Computed values

DFT (r2SCAN) predicts that tetragonal Ag2 F8 Sr1 (No. 97) has an atomic volume of 15.9 Å³ per atom.
DFT (r2SCAN) gives monoclinic B3 K1 O9 Zn4 (No. 13) an atomic volume of 12.6 Å³ per atom. Measurements on it find a volume of 12.70 Å³/atom (diffraction).
DFT (r2SCAN) predicts that Sr3MoO6 (R-3) has an atomic volume of 15.9 Å³ per atom.
DFT (r2SCAN) predicts that orthorhombic Ag2 Ba1 S4 Si1 (No. 23) has an atomic volume of 23.2 Å³ per atom.
DFT (r2SCAN) gives alpha-Sn2P2O7 an atomic volume of 15.5 Å³ per atom. As measured, Sn2P2O7 (P-1) has a volume of 15.19 Å³/atom (293 K, diffraction).
DFT (r2SCAN) predicts that orthorhombic N3 O1 Zr4 (No. 65) has an atomic volume of 12.1 Å³ per atom.
DFT (r2SCAN) predicts that SrLaMgRuO6 (Pc) has an atomic volume of 12.2 Å³ per atom.
DFT (r2SCAN) predicts that orthorhombic C2 Hf3 N1 (No. 71) has an atomic volume of 12.2 Å³ per atom.